- CrBrI2 in Cmcm: SevenNet-l3i5 (machine-learned potential) (remark: not the ground state; doubtful: it includes the strain energy of another functional's geometry) heat of formation -0.6 eV per atom
- In5GaN3As3 in P3m1, under 5 GPa pressure: DFT (r2SCAN) near-Fermi-level density of states (DOS, window half-width ≈ 0.4 eV) 0.264 states/eV per atom
- RbScTe2 in R-3m: DFT (r2SCAN) volume 34 Å3/atom
- Ba4Au2AsP in P2/m: PBE0-1/3 calculated energy gap 2.1 eV
- CoPt4Fe3 in I4/mmm: hybrid DFT (HSE06) (remark: not the ground state) magnetization M 1.4 μ_B/atom
- Ag2CdSiSe2Te2 in Fmm2: PET-OMAD-S (machine-learned potential) compression modulus 50 GPa
- RbMgCrI6 in P312: PBEsol+U+SOC maximum site-projected spin moment 3.484 μ_B, magnitude of the largest atomic orbital magnetic moment 0.072 μ_B
- AgZnBi in C2/m: hybrid DFT (HSE06) near-Fermi-level density of states (DOS, window half-width ≈ 0.2 eV) 0.208 states/eV per atom
- C30H36Br2N2O4 in P-1, under 0.5 GPa pressure: HSE06+D3(BJ) electron band mass 3.43 m₀
- tungsten tetrafluoride in I4/mmm: DFT (LDA) near-Fermi-level density of states (DOS, window half-width ≈ 0.2 eV) 0.925 states/eV per atom, GH 50.69 GPa, VRH Young's modulus 127.8 GPa, C11 429.0 GPa, C12 28.41 GPa, C13 8.98 GPa
- In3AlO in Pm-3m: DFT (PBEsol) D_calc 6.140 g/cm3, nearest-neighbor distance averaged over all atoms 2.553 Å, unit-cell parameter a 4.714 Å, ⟨dNN⟩ (In site, 2-fold coordination) 2.357 Å
- W2SnS6 in P3m1: DFT (LDA) near-Fermi-level density of states (DOS, window half-width ≈ 0.2 eV) 0.076 states/eV per atom
- Sr3CaZn4O8 in Pm: DFT (r2SCAN) unit-cell parameter a 5.795 Å, cell parameter along the b axis 3.305 Å, c-axis lattice parameter 11.21 Å, D_calc 5.355 g/cm3, nearest-neighbor distance averaged over all atoms 2.104 Å, cell angle beta (conventional cell) 90.96 deg
- VMn2Si in P4/mmm, biaxial ε∥ = -1.5%, (001) plane: vdW-DF2 volume 12 Å3/atom
- Au2Ga2S3Te in C2: MACE-MPA-0 (machine-learned potential) (remark: without LO-TO splitting) top zone-centre optical mode 289 cm^-1
- ordered V3Sn0.5Ge0.5 in Pm-3: DFT (PBEsol) heat of formation -0.2 eV per atom
- Ta2Mo2CN3 in P3m1, +1% [0001] uniaxial strain: vdW-DF-cx calculated energy gap 0.0 eV
- Mo4IrRhCu2 in P4/mmm: hybrid DFT (HSE06) volume 14 Å3/atom
- scheelite-type NaO4I in I41/a, biaxial ε∥ = +0.5%, (001) plane: DFT (LDA) volume 13 Å3/atom; vs experiment: unstrained NaO4I (I41/a): volume = 14.18 Å³/atom (diffraction)
- MgCoPtIn in P4/mmm: SevenNet-0 (machine-learned potential) volume 16 Å3/atom
- MgSbTe2I in C2/m: evGW@r2SCAN calculated lowest direct bandgap 2.201 eV
- ZrCo5 in F-43m: DFT (LDA) C44 95.95 GPa, maximum site-projected spin moment 1.627 μ_B, MAE per atom (> 0 for easy axis) 0.000 meV/atom, uniaxial magnetocrystalline anisotropy constant Ku (positive for easy axis) 0.000 MJ/m³, mL (most magnetic element) 0.073 μ_B, Poisson's ratio (Hill) 0.329
- Ag2CdGeSe3Te in Cm: hybrid DFT (HSE06) distance from silver to the closest atom in its first coordination shell 2.651 Å, maximum distance from Ag to its first-shell neighbors 2.776 Å
- SnWS3Se in C2/m: r2SCAN+D3(BJ) heat of formation -0.4 eV per atom